DFT results

ordered Cs0.5Li0.5Cl (space group P4/nmm, tetragonal)
functional: r2SCAN+rVV10
volume: 27.7 Å³ per atom

Rh2Ni3La (space group Cmmm, orthorhombic)
functional: r2SCAN meta-GGA
volume: 15.2 Å³ per atom

Bi3SbO7 (space group P-1, triclinic)
functional: r2SCANh
volume: 14.9 Å³ per atom
observed: volume = 14.88 Å³/atom (diffraction)

Cr2CdSeS3 (space group Imm2, orthorhombic)
functional: HSE06 hybrid DFT
volume: 20.2 Å³ per atom

ZnCoMg (space group P4122, tetragonal)
functional: r2SCAN meta-GGA
volume: 14.5 Å³ per atom

Rh5Sr2B4 (space group Fmmm, orthorhombic)
functional: r2SCAN meta-GGA
volume: 14.3 Å³ per atom
observed: volume = 14.64 Å³/atom (diffraction)

LiAl5S8 (space group F-43m)
functional: r2SCAN meta-GGA
volume: 17.9 Å³ per atom

sigma-Ni2P2O7 (space group P21/c)
functional: r2SCAN+U+rVV10
volume: 10.3 Å³ per atom
observed: volume = 10.42 Å³/atom (diffraction)

ordered Sb2Te1.5Se1.5 (space group R3m, rhombohedral)
functional: r2SCAN+rVV10
volume: 30.0 Å³ per atom

monoclinic LaTaO4 (space group P21/c)
functional: r2SCAN meta-GGA
volume: 13.7 Å³ per atom
observed: volume = 13.58 Å³/atom (diffraction)

Mn3CoSi (space group P213)
functional: r2SCAN meta-GGA
volume: 12.4 Å³ per atom

Ni8Gd2P (space group Amm2, orthorhombic)
functional: r2SCAN meta-GGA
volume: 13.7 Å³ per atom